First-principles data

Compound & Symmetry & Case & observed & Method & Computed minimum direct band gap [eV] \\
\hline
rhombohedral AgZn3SbO6 & R-3c, rhombohedral & - & - & PBEsol & 0.411 \\
monoclinic LiCu7O4 & P2/m, monoclinic & - & - & B3LYP & 2.739 \\
ScSbSeTe2 & - & sheet, +2% biaxial strain in its plane & - & HSE06 & 1.560 \\
MgZnSSe & P3m1 & +1.6% uniaxial strain along [0001] & - & PBEsol0 & 3.570 \\
trigonal Al4Se3S & P3m1, trigonal & - & - & GW (G0W0 from PBE) & 3.313 \\
rhombohedral B2SbAs & R3m, rhombohedral & - & - & HSE06 & 1.888 \\
orthorhombic Si2CN4 & Aea2, orthorhombic & (001) in-plane biaxial strain of +1% & - & PBE & 4.406 \\
tetragonal Ta2O5 & I4/mmm, tetragonal & pressurized to 10 GPa & Ta2O5 (Amm2) at ambient pressure: band gap = 4.0 eV (powder, diffuse reflectance) & HSE06@PBE & 3.676 \\
cubic Cs2AgSbBr6 & Fm-3m, cubic & same cell size and shape as Cs2AgSbI6 & - & LAK & 2.213 \\
orthorhombic PbZrO3 & Cmcm, orthorhombic & [100] axis strained uniaxially by +0.8% & - & PBE & 2.157 \\
Cu2O & Pn-3m & -1.5% uniaxial strain along [001] & unstrained Cu2O (cuprite, Pn-3m): band gap = 2.17 eV & PBE+D3(BJ) & 0.502 \\
hexagonal MoWS2Se2 & P-6m2, hexagonal & (0001) in-plane biaxial strain of -0.75% & MoWS2Se2 (alloy, P63/mmc): optical gap = 1.74 eV (nanostructure, UV-Vis absorbance) & PBE+D3(BJ) & 1.291 \\